Simulation summary

r²SCAN gives Lu10NP in P2/m, no. 10 a mean atomic volume of 25.8 Å³/atom.
PET-OMAD-S (machine-learned potential) predicts that HgK2Se4Sn in I-42m, no. 121 (under 2 GPa) has a mean atomic volume of 25.6 Å³/atom. In experiments on HgK2Se4Sn (I-42m) at ambient pressure, the volume is 28.27 Å³/atom (diffraction).
PET-MAD-S 1.6 (machine-learned potential) gives InAl5N4P2 in P3m1 a mean atomic volume of 13.9 Å³/atom.
LDA predicts that fcc Cu (+1% uniaxial strain parallel to [110]) has a mean atomic volume of 10.9 Å³/atom. As measured, unstrained Cu (Fm-3m) has a volume of 11.79 Å³/atom (293 K, diffraction).